First-principles data

## AlB5P6 (Amm2, No. 38)
GFN1-xTB (tight binding) results
average volume per atom: 17.6 Å^3/atom

## HfTi3O8 (P2/c), P2/c order with 25% unlike pairs
PBE results
average volume per atom: 12.3 Å^3/atom

## ordered HgS0.5Se0.5 (Cm, No. 8), +2.4% isotropic strain within the (001) plane
Stillinger-Weber (force field) results
average volume per atom: 27.2 Å^3/atom

## BiSb3Se6 (R3m)
PET-OMat-S+D3(BJ) (machine-learned potential) results
average volume per atom: 26.9 Å^3/atom

## Ga2YN3 (Immm, No. 71)
SevenNet-0 (machine-learned potential) results
average volume per atom: 11.5 Å^3/atom

## rock-salt HfN (Fm-3m, No. 225)
WC results
average volume per atom: 11.5 Å^3/atom
measured: volume 11.53 Å³/atom (diffraction)

## ScPb2NbO6 (P4/mmm, No. 123)
r²SCAN results
average volume per atom: 13.5 Å^3/atom

## BaI2 (P-3m1, No. 164)
PBE+D3(BJ) results
average volume per atom: 50.3 Å^3/atom
measured: BaI2 (Pnma): volume 42.18 Å³/atom (diffraction)

## HfZrRe2Si2 (P-62m, No. 189)
optB86b-vdW results
average volume per atom: 15.9 Å^3/atom

## MgTiCo6C2 (P4/mmm), +2% uniaxial strain along [100]
r²SCAN results
average volume per atom: 10.5 Å^3/atom

## Sn2GeSi (R3m)
GFN1-xTB (tight binding) results
average volume per atom: 27.9 Å^3/atom

## B1 PbTe, under an applied pressure of 0.5 GPa
LDA results
average volume per atom: 31.7 Å^3/atom
measured: PbTe (Fm-3m) at ambient pressure: volume 33.73 Å³/atom (diffraction)

## HfCl4 (P2/c)
PET-MAD-S 1.6+D3(BJ) (machine-learned potential) results
average volume per atom: 27.2 Å^3/atom
measured: volume 27.35 Å³/atom (diffraction)

## Al2AsSb (R3m)
PBE+D3 results
average volume per atom: 26.3 Å^3/atom

## TaZr2W4Al (P4/mmm, No. 123)
r²SCAN results
average volume per atom: 17.4 Å^3/atom

## C15 ZrV2 (Fd-3m, No. 227)
PET-OMAD-S (machine-learned potential) results
average volume per atom: 15.9 Å^3/atom
measured: volume 17.15 Å³/atom (diffraction)

## hexagonal Rb3Sb (P63/mmc), -4.5% uniaxial strain along [1-100]
PBE results
average volume per atom: 49.8 Å^3/atom

## AgIn2Sn2 (I4mm, No. 107), -2.25% isotropic strain within the (001) plane
SevenNet-0 (machine-learned potential) results
average volume per atom: 25.5 Å^3/atom

## InGaAsSb (R3m, No. 160)
PBEsol results
average volume per atom: 28.4 Å^3/atom

## cubic perovskite LaCrO3
PBEsol results
remark: not the ground state
average volume per atom: 11.4 Å^3/atom
measured: volume 11.86 Å³/atom (diffraction)

## HfSn3O8 (P-4m2, No. 115)
WC results
average volume per atom: 11.3 Å^3/atom

## ordered Ge0.5Si0.5O2 (I-4, No. 82)
rigid-ion Morse (force field) results
remark: doubtful
average volume per atom: 18.9 Å^3/atom

## Mo3InTe3 (P63/m), -0.5% biaxial strain in the (11-20) plane
PET-OMat-S (machine-learned potential) results
average volume per atom: 26.4 Å^3/atom

## full-Heusler MnRh2Ti
PBE results
average volume per atom: 14.5 Å^3/atom

## ZrGeHf2O8 (P3, No. 143), under an applied pressure of 8 GPa
PBE results
average volume per atom: 19.6 Å^3/atom

## SnGe6C (P3m1), +2% uniaxial strain along [0001]
r²SCAN results
average volume per atom: 21.4 Å^3/atom

## VMo4Si10 (I4/mmm, No. 139), -1.6% uniaxial strain parallel to [001]
PET-OMAD-S (machine-learned potential) results
average volume per atom: 13.0 Å^3/atom

## Ag3Cu3Bi2 (Pmm2), -1.5% biaxial strain in the (001) plane
vdW-DF-cx results
average volume per atom: 18.1 Å^3/atom

## delta-WN
rSCAN results
average volume per atom: 10.2 Å^3/atom
measured: volume 10.23 Å³/atom (diffraction)

## ordered Cd0.8Hg0.2S (I-4m2, No. 119)
MACE-MPA-0 (machine-learned potential) results
average volume per atom: 26.5 Å^3/atom

## InGa2N3 (I-4m2, No. 119), -1% uniaxial strain parallel to [001]
PET-OMat-S (machine-learned potential) results
average volume per atom: 13.1 Å^3/atom

## VNbO4 (Cmmm, No. 65), +3.6% isotropic strain within the (001) plane
PBEsol results
average volume per atom: 11.2 Å^3/atom